{"formula": "Ta2O5", "sg": "Pmm2", "xc": "DFT-PBE", "hole effective mass mh* harmonically averaged over directions [m_0]": 1.909}
{"formula": "tetragonal titanium tungsten oxide TiWO₅", "sg": "I4mm, tetragonal", "xc": "DFT-PBE", "calculated density [g/cm3]": 4.169, "mean nearest-neighbour (NN) spacing [Å]": 1.860, "length of lattice vector a [Å]": 5.172, "unit-cell parameter c [Å]": 9.283, "average Ti-site bond length (5 nearest neighbors) [Å]": 1.897}
{"formula": "rhombohedral ordered Ge₁.₅Si₁.₅N₄", "sg": "R3, rhombohedral", "case": "-4.5% biaxial strain in the (0001) plane, other dimensions held", "xc": "DFT-PBEsol", "hole effective mass mh* harmonically averaged over directions [m_0]": 1.242, "total energy per atom referenced to zero strain [meV atom⁻¹]": 81.09, "mean in-plane stress σ∥ (positive = tensile) [GPa]": -29.38}
{"formula": "rhombohedral yttrium scandium indium nitride YSc₃InN₅", "sg": "R3m, rhombohedral", "case": "+0.75% shear strain between [1-100] and [0001]", "xc": "DFT-PBEsol", "mean nearest-neighbour (NN) spacing [Å]": 2.265, "d_min(In–first shell) [Å]": 2.289, "distance from indium to the furthest atom in its first coordination sphere [Å]": 2.336}
{"formula": "orthorhombic O₄SiTi", "sg": "Cmmm, orthorhombic", "xc": "DFT-r2SCAN", "me* [m_0]": 0.91}
{"formula": "cubic indium sulfide InS", "sg": "Fm-3m, cubic", "xc": "MACE-MPA-0 (machine-learned potential)", "V/N [Å^3/atom]": 22.6, "measured": "InS (Pnnm): volume = 23.29 Å³/atom (diffraction)"}
{"formula": "monoclinic yttrium scandium aluminum nitride YScAlN₃", "sg": "C2/m, monoclinic", "case": "+2.4% uniaxial strain along [001]", "xc": "DFT-PBE", "hole effective mass mh* harmonically averaged over directions [m_0]": 0.435, "total energy per atom referenced to zero strain [meV atom⁻¹]": 2.003, "axial stress under uniaxial loading (tensile positive) [GPa]": 2.177}
{"formula": "Mg6AuAg", "sg": "P4/mmm", "xc": "EAM (force field)", "G_VRH [GPa]": 20.09, "Hill Young's modulus EH [GPa]": 53.44, "elastic stiffness coefficient c11 [GPa]": 65.07, "elastic stiffness coefficient c12 [GPa]": 45.80, "elastic stiffness coefficient c13 [GPa]": 46.04, "elastic stiffness coefficient c33 [GPa]": 64.85}